cubic KNaZn2F6 (space group Fm-3m, #225), +3% strain applied along the [001] axis by PW91 → volume per atom 13.7 Å^3/atom
InAl5 (space group C2/m), +4.5% uniaxial strain along [001] by SevenNet-l3i5 (machine-learned potential) → volume per atom 18.5 Å^3/atom
ZnTe (space group P63mc) by PET-MAD-S 1.6 (machine-learned potential) → volume per atom 28.5 Å^3/atom; vs measured: ZnTe (F-43m): volume 28.08 Å³/atom (diffraction)
hexagonal Ru2B3 (space group P6_3/mmc, #194) by DFT-LDA → volume per atom 9.1 Å^3/atom; vs measured: volume 9.36 Å³/atom (diffraction)